DFT results

At the MACE-MPA-0+D3(BJ) (machine-learned potential) level, a (100)-oriented In$_5$As$_3$Sb$_2$ surface (I$\bar{4}$m2) (4.4 Å thin film) shows an E$_{surf}$ of 0.55 J/m².
According to DFT-PBE, the (100) facet of cobalt nickel silicide (CoNiSi$_4$) (P4/nmm) (5.6 Å thin film) (remark: doubtful: it includes the strain energy of another functional's geometry) has an E$_{surf}$ of 1.54 J/m².
According to DFT-PBEsol, a neutral indium-site vacancy (VIn) (site 1 of 2) in defect chalcopyrite HgIn$_2$Te$_4$ (35-site supercell) has a total magnetic moment per cell of 1 μB and a max. atomic spin moment m$_s$ of 0.111 μB.
According to MACE-MPA-0 (machine-learned potential), the neutral lithium interstitial (Li$_{i}$) in Ge$_3$Sn (P$\bar{4}$m2) (supercell of 32 atoms, under germanium-rich conditions) has a defect formation enthalpy ΔH$_f$ of -0.26 eV.
At the DFT-PBE level, fluorine at the oxygen position (FO) in rutile-type SiO$_2$ (1 in every 16 substituted) (remark: doubtful: it includes the strain energy of another functional's geometry) shows a substitution energy E$_{sub}$ of 4.24 eV.
At the DFT-PBEsol level, MnCoAl2 (P4/mmm) shows a lattice parameter a of 2.795 Å, a c of 6.104 Å, a ρ of 5.845 g/cm³, a nearest-neighbor distance averaged over all atoms of 2.468 Å and a minimum nearest-neighbour distance of 2.438 Å.
At the PBE+D3 level, the (110) surface of thortveitite-type Cd2As2O7 (C2/m) (16.7 Å film) shows a calculated bandgap of 1.69 eV.
At the DFT-PBEsol level, a (010)-oriented monoclinic ordered In₀.₂₅Ga₀.₂₅Al₀.₅P surface (Cm, #8) (9.8 Å thick) shows a VBM depth below vacuum of 5.49 eV.
At the DFT-PBEsol level, selenium at the bromine position (SeBr) in a sheet of Ge$_2$PBr (1 in every 8 substituted) shows a substitution energy E$_{sub}$ of 1.12 eV.
At the MACE-MPA-0 (machine-learned potential) level, Ti2N2O (Cmc21) shows a bulk modulus B$_0$ of 69 GPa.
According to PW91, the (111) surface of fluorite-type CoSi2 (Fm-3m) (9.2 Å film) has a work function φ of 5.23 eV. Measurements on CoSi2 (Fm-3m) find a work function of 4.77 eV (photoemission in ultrahigh vacuum).
According to DFT (LDA), hafnium tantalum carbide (HfTa$_2$C$_3$) (P$\bar{3}$m1) has an electronic density of states near the Fermi level (within about 0.4 eV) of 0.274 states/eV per atom.
According to DFT-PBEsol, a neutral Ge vacancy in W3Ge2Si4 (Fmm2) (27-atom cell, from the pure elements) (remark: doubtful: it includes the strain energy of another functional's geometry) has a defect formation enthalpy ΔH$_f$ of 2.33 eV.
According to DFT-PBE, a neutral vacancy (VGe) (site 1 of 2) in Ge-III (24-site supercell) has a mean outward relaxation of the nearest neighbours around the defect of 0.255 Å and a largest atomic shift in the host crystal of 0.770 Å.
According to MACE-MPA-0 (machine-learned potential), the neutral lithium interstitial (Li$_{i}$) in Mo$_2$SSe$_3$ (P3m1) (24-atom simulation cell, with respect to the elemental phases) (remark: doubtful: it includes the strain energy of another functional's geometry) has a defect formation enthalpy ΔH$_f$ of -0.74 eV.
At the DFT-PBE level, a (11$\bar{2}$0)-oriented GaAl$_3$AsSb$_3$ surface (R3m) (4.3 Å thin film) shows a VBM depth below vacuum of 5.16 eV.
According to PET-MAD-S 1.6 (machine-learned potential), a (11$\bar{2}$0)-oriented Cd$_2$SSe surface (P3m1) (4.2 Å thin film) has an E$_{surf}$ of 0.33 J/m².
According to MACE-MPA-0+D3(BJ) (machine-learned potential), Janus SnSSe (P3m1) has an average volume per atom of 24.0 Å3/atom.
At the DFT-PBEsol level, a 2D form of In$_5$GaSe$_3$Te$_2$S (remark: doubtful: the cell and its end members may not have kept one structure) shows an enthalpy of mixing from the two-dimensional end members In$_6$Se$_3$Te$_2$S and Ga$_6$Se$_3$Te$_2$S of the same structure type of 1.835 meV atom⁻¹.
At the DFT-PBE level, a (0001)-oriented C40 NbSi$_2$ surface (4.4 Å thin film) (remark: doubtful: it includes the strain energy of another functional's geometry) shows an E$_{surf}$ of 2.19 J/m².
According to PET-MAD-S 1.6 (machine-learned potential), the (100) facet of niobium titanium oxide (NbTiO$_4$) (Cmmm) (6.7 Å thin film) has an E$_{surf}$ of 0.62 J/m².
According to DFT-PBEsol, lead hafnium titanium oxide (Pb$_3$Hf$_2$TiO$_9$) (P3m1) (remark: doubtful) has an electron effective mass m* of 1.35 m_e.
According to AM05, the (010) facet of titanium vanadium oxide (TiVO$_4$) (Cmmm) (9.8 Å thin film) has an electronic density of states near the Fermi level (within about 0.2 eV) of 0.360 states/eV per atom, a degree of spin polarisation around E$_F$ of 98.53 % and a max. atomic spin moment m$_s$ of 1.316 μB.
According to vdW-DF2, the (001) surface of Ni3Al4 (C2/m) (13.6 Å film) has a calculated bandgap of 0.00 eV.